First-principles data

Task: estimate the DFT (PBEsol) result for a neutral Ir_La center in tetragonal La2FeIr4Ge3 (lanthanum iron iridium germanide) (P-4m2) (pure-element reservoirs, 30-atom supercell) (remark: not the ground state).
Answer: E_form 5.3 eV

Q: What does r2SCAN meta-GGA give for trigonal Al3InP2Sb2 (P3m1)?
A: The electron effective mass m* is 0.23 m_0.

Task: estimate the r2SCAN meta-GGA result for the (110) surface of Fe4CoPd2Ni (P4mm) (3.7 Å film) (remark: doubtful: it includes the strain energy of another functional's geometry).
Answer: E_surf 2.1 J/m²

Task: estimate the HSE06 hybrid DFT result for a neutral Cl_Cu center in tetragonal H4CuBO4Cl (P4/n) (supercell size: 44 atoms).
Answer: calculated widest DOS gap near the Fermi level E_F 1.792 eV and highest spin moment of any atom 0.812 μB

Task: estimate the HLE17 result for Ni substituting for Zn (site 2 of 2) in CdZn3O4 (Pmm2) (1 in 12).
Answer: total spin moment per cell 1.998 μB and highest spin moment of any atom 1.554 μB

Q: What does DFT-LDA give for a two-dimensional structure of rhombohedral SbInSeTe2 (R3m) (2-layer) (remark: doubtful)?
A: The ionization potential is 4.6 eV.

Q: What does HSE06 hybrid DFT give for orthorhombic intermetallic TaIrCu2Ni2 (Imm2)?
A: The longitudinal acoustic velocity (polycrystalline average) is 5.165 km/s, the polycrystalline shear wave velocity is 2.640 km/s and the elastic Debye temperature θ_D is 381.9 K.

Task: estimate the DFT-LDA result for a (010) slab of monoclinic Li2BrI (Cm) (t_film = 8.6 Å).
Answer: ionization potential 6.7 eV

Task: estimate the v2-sregTM result for monoclinic VWAs8 (vanadium tungsten arsenide) (C2).
Answer: N(E) within ~0.4 eV of E_F 0.334 states/eV per atom

Q: What does DFT (PBEsol) give for a neutral Ag_Zr center (13-fold site) in tetragonal intermetallic Zr3AgZn2 (P4/mmm) (pure-element reservoirs, 24-atom supercell)?
A: The E_form is 0.5 eV.

Task: estimate the HISS result for hexagonal Zr5Si4 (zirconium silicide) (P63/mcm).
Answer: N(E) within ~0.4 eV of E_F 0.363 states/eV per atom

Task: estimate the r²SCAN+D3(BJ) result for an As_N center (site 4 of 4) in monoclinic SnMg2SiN4 (P21) (sublattice concentration 1/16).
Answer: substitutional energy 2.5 eV

Task: estimate the HSE06 hybrid DFT result for α-Cu3V2O8 (P-1).
Answer: calculated widest DOS gap near the Fermi level E_F 2.798 eV, calculated ε(lowest unoccupied) − ε(highest occupied) 2.798 eV and highest spin moment of any atom 0.747 μB
In the lab, it shows a band gap of 2.18 eV (powder, diffuse reflectance).

Task: estimate the r²SCAN+SOC result for a (110) slab of tetragonal intermetallic MgIrZn (I4mm) (t_film = 17.8 Å) (remark: doubtful: it includes the strain energy of another functional's geometry).
Answer: E_surf 1.6 J/m²

Q: What does DFT-LDA give for a Si_S center (site 1 of 3) in 6H-zinc sulphide (P63mc) (sublattice concentration 1/24) (remark: doubtful: it includes the strain energy of another functional's geometry)?
A: The substitutional energy is 4.6 eV.

Task: estimate the HSE06 hybrid DFT result for a Te_V center in palmierite-type strontium orthovanadate (sublattice concentration 1/4) (remark: doubtful).
Answer: total spin moment per cell 0.500 μB and highest spin moment of any atom 0.105 μB

Task: estimate the vdW-DF2 result for a (100) slab of monoclinic WTi3Mo2C6 (tungsten titanium molybdenum carbide) (C2/m) (t_film = 9.2 Å).
Answer: vacuum work function 4.4 eV

Task: estimate the DFT-LDA result for VMo5 (Cmmm).
Answer: calculated band gap 0.0 eV

Task: estimate the HSE06 hybrid DFT result for orthorhombic intermetallic La2Ag3CuAl4 (C222).
Answer: N(E) within ~0.4 eV of E_F 0.485 states/eV per atom

Q: What does DFT (PBEsol) give for the (110) surface of IrRhZnSi (F-43m) (8.4 Å film)?
A: The vacuum work function is 5.1 eV.

Task: estimate the PET-OMat-S (machine-learned potential) result for a neutral Hf_Zr center in hexagonal intermetallic Hf3Zr3GaBi2 (P-62m) (pure-element reservoirs, 27-atom supercell).
Answer: E_form 0.4 eV

Q: What does AM05 give for a Sb_Si center in trigonal BaCaCu2Si2 (barium calcium copper silicide) (P-3m1) (sublattice concentration 1/8) (remark: doubtful: it includes the strain energy of another functional's geometry)?
A: The substitutional energy is -0.8 eV.

Task: estimate the BEEF-vdW result for a Co_Pt center (site 5 of 6) in monoclinic Pt6Pd4Si5 (platinum palladium silicide) (C2) (sublattice concentration 1/12) (remark: doubtful: it includes the strain energy of another functional's geometry).
Answer: substitutional energy 0.6 eV

Task: estimate the HSE06+D3 result for SeO2 (Pmc21).
Answer: calculated widest DOS gap near the Fermi level E_F 5.202 eV and calculated ε(lowest unoccupied) − ε(highest occupied) 5.202 eV